Calculated properties

With r2SCAN, we obtain for Ga3Co2RuSc3 (space group P-62m) (remark: doubtful) a maximum atom-resolved spin moment of 1.042 μ_B. When unstrained Mn2V2O7 (alpha, triclinic, P-1) is measured, the ordered moment is 5.19 μB (single crystal, for Mn, 4 K, single-crystal neutron diffraction refinement). Calculations on β-manganese pyrovanadate (biaxially strained by -1.6% in the (001) plane) with MN15 yield a maximum atom-resolved spin moment of 4.555 μ_B, an E_strain of 2.421 meV/atom and a mean in-plane stress σ_∥ (positive = tensile) of -1.523 GPa. Calculations on TiY3O6 (space group R3) with r2SCAN+D3(BJ)-ATM yield a maximum atom-resolved spin moment of 0.723 μ_B. Calculations on NiY2O4 (space group I4/mmm) (in the La2NiO4 lattice) with r2SCAN+rVV10 yield a maximum atom-resolved spin moment of 1.561 μ_B.